* Cs₃BiCl₆ (C2/c): r2SCAN+rVV10 atomic volume 35 Å3/atom; vs observed: volume 36.04 Å³/atom (diffraction)
* TlFeBr5 (P-1): r2SCAN+U+rVV10 distance between the nearest iron and bromine atoms 2.32 Å, distance between the nearest thallium and bromine atoms 2.52 Å
* CaMg₃Au₄ (P4/mmm): DFT-r2SCAN electronic density of states at the Fermi level N(E_F) 0.31 per eV per atom
* La₃IrSb (Pnma), 193Ir Mössbauer resonance: r2SCAN+rVV10 Ir Mössbauer shift δ (w.r.t. Ir metal) 3.41 mm/s